{"compound": "Al2 As1 Bi3 Ga1 In1", "space_group": "Pm, #6", "system": "at 1 GPa", "method": "SOGGA", "volume [Å³ per atom]": 29.8}
{"compound": "Sc2NiAl8", "space_group": "P4/mmm", "method": "r²SCAN", "volume [Å³ per atom]": 16.4}
{"compound": "Ag1 Al1 Te2", "space_group": "P4̄m2, #115", "method": "r²SCAN", "volume [Å³ per atom]": 30.7, "expt.": "Ag1 Al1 Te2 (I-42d): volume = 29.31 Å³/atom (diffraction)"}
{"compound": "Cr1 Rb1 Se2", "space_group": "R3m, #160", "method": "HSE12s", "volume [Å³ per atom]": 26.8}